HSE06+D3 gives V2O3F (space group Imma) a volume of 10.4 Å³/atom.

r²SCAN predicts that Co2LiSe2 (space group P-4m2) has a volume of 18.7 Å³/atom.

r2SCAN+rVV10 gives IrTh2I2 (space group R-3m) a volume of 33.6 Å³/atom.

r²SCAN predicts that IrMo2B2 (space group Pnnm) (spin polarisation off) has a volume of 11.2 Å³/atom. Experimentally, IrMo2B2 (Pnnm) has a volume of 11.20 Å³/atom (diffraction).

r²SCAN predicts that Zn4SmAs4 (space group P-3m1) has a volume of 21.7 Å³/atom.

r2SCAN+rVV10 gives Mn4Li2Se5 (space group I-4) a volume of 22.8 Å³/atom.

GGA-PBE predicts that TlF3 (space group Im-3) (spin polarisation off) has a volume of 18.5 Å³/atom. In experiments on TlF3 (Pnma), the volume is 12.25 Å³/atom (diffraction).

r2SCAN+U predicts that VCoO3F (space group Pc) has a volume of 10.4 Å³/atom.

r²SCAN gives OsLa2LiO6 (space group R-3) a volume of 12.2 Å³/atom.

r2SCAN+U predicts that Fe2Sr3O5 (space group Cmmm) has a volume of 14.2 Å³/atom.

HSE gives NbCsF6 (space group P63/mmc) a volume of 30.0 Å³/atom. Measurements on NbCsF6 (R-3) find a volume of 18.22 Å³/atom (diffraction).

GGA-PBE gives MnTl2Cl6 (space group Fm-3m) a volume of 27.5 Å³/atom.